How well do first-principles methods describe Ce2W3O12 (C2/c)?

Density
- calculated, r2SCAN+U: 6.69 g/cm³
- calculated, hybrid DFT (HSE06): 6.64 g/cm³
- measured: 6.77 g/cm³ (298 K)

Formation energy
- calculated, hybrid DFT (HSE06): -2.69 eV/atom
- calculated, r2SCAN+U: -2.792 eV/atom
- measured: -4694 kJ/mol, or -2.862 eV/atom (formation enthalpy)

Volume
- calculated, r2SCAN+U: 14.94 Å³/atom
- calculated, hybrid DFT (HSE06): 15.05 Å³/atom
- measured: 14.71 Å³/atom (diffraction)